Calculated properties

- Ca2(CN2)F2 (space group P-3m1, no. 164): HSE calculated bandgap 5.40 eV
- LaTe2 (space group Pma2): r2SCAN+rVV10 calculated bandgap 0.00 eV
- zircon-type PrVO4: DD-RSH-CAM (remark: 4f levels left out) calculated bandgap 6.23 eV; vs observed: band gap 3.06 eV (optical absorption)
- Cr8O21 (space group P1, no. 1): r2SCAN+U calculated bandgap 1.52 eV
- melilite-type Sr2MgSi2O7: DD-r2SCANH with spin-orbit coupling calculated bandgap 8.44 eV; vs observed: optical gap 7.0 eV (roughly, between 10 K and room temperature, from the excitation spectra of Eu²⁺)
- α-Na3AlF6: DD-RSH-CAM calculated bandgap 14.62 eV
- Mg2PtGa (space group P6_3/mmc, no. 194): r²SCAN calculated bandgap 0.00 eV
- AgCuCdGeSe4 (space group I-4, no. 82): HSE calculated bandgap 0.78 eV
- SrSmAlO4 (space group I4mm, no. 107): HSE (remark: 4f levels left out) calculated bandgap 4.93 eV
- Rh4Zn3Ge (space group P4/mmm, no. 123): r²SCAN calculated bandgap 0.00 eV
- BeAl2SiN4 (space group I-4): HSE calculated bandgap 4.68 eV
- NaCa3Si2N5 (space group C2/c, no. 15): DD-r2SCANH calculated bandgap 4.49 eV
- LaMnSbO6 (space group P-31c, no. 163): HSE calculated bandgap 4.38 eV
- Mn2SiO4 (space group Pnma): HSE calculated bandgap 3.80 eV
- AgAlP2Se6 (space group C2, no. 5): HSE calculated bandgap 2.00 eV; vs observed: AgAlP2Se6 (monoclinic): band gap 2.42 eV
- CsSrSiO3(OH) (space group P2_1, no. 4): r2SCANh calculated bandgap 4.84 eV